AlKNaNi$_{2}$Rh$_{2}$Si$_{3}$ in P4mm by r2SCAN meta-GGA → volume 17.7 Å³/atom
B2 ScRh in Pm-3m by r2SCAN meta-GGA → volume 16.5 Å³/atom; vs measured: volume = 16.45 Å³/atom (diffraction)
Be3SiO in C2/c by r2SCAN+rVV10 → volume 11.5 Å³/atom
ordered BSe$_{0.5}$S$_{0.5}$ in P3m1 by optB86b-vdW → volume 15.2 Å³/atom